Simulation summary

| Compound | Space group | System | Theory | Remark | Result | expt. |
|---|---|---|---|---|---|---|
| C49 TiSi2 | Cmcm | Sb substituting for Si (12-fold site), 25% Sb | PBEsol+SOC | - | density of states within about 0.4 eV of the Fermi level 0.556 states/eV per atom | - |
| Ge3Si11 | Cm | neutral Si vacancy (site 10 of 11), 56-atom cell, Ge-rich | PBE | doubtful: it includes the strain energy of another functional's geometry | defect formation energy 3.19 eV | - |
| ZrMoS₄ | P6̄m2, no. 187 | neutral antisite Mo on the S sublattice (next to 3 Mo), 24-site supercell | PBE | doubtful: the average over energy may be far from the value at the Fermi level itself, and can even change the other way | density of states within about 0.4 eV of the Fermi level 0.495 states/eV per atom | - |
| Ag | Fm-3m | (111) surface, 14.4 Å film | r2SCAN | doubtful: it includes the strain energy of another functional's geometry | surface energy 0.87 J/m2 | Ag (Fm-3m): mean surface energy = 1.14 J/m² (crystal-vapor) |
| 3R-TaSe₂ | - | - | PBE+D3(BJ) | - | volume 21.2 Å³/atom | TaSe2 (P63/mmc): volume = 21.58 Å³/atom (diffraction) |
| (010) Co₉Cu surface | Amm2, no. 38 | 18.8 Å thick layer | LDA | - | density of states within about 0.2 eV of the Fermi level 0.930 states/eV per atom; spin polarisation near the Fermi level -66.87 %; largest spin moment on one atom 1.843 μB | - |
| Pd₁₂InPb₃ | Im3̄m, no. 229 | - | PBEsol | doubtful | density of states within about 0.4 eV of the Fermi level 0.401 states/eV per atom | - |
| Ba2SrZr2SnO9 | Cmmm | Cl substituting for O (site 2 of 4), 1 in 18 | SevenNet-0 (machine-learned potential) | - | substitution energy 2.85 eV | - |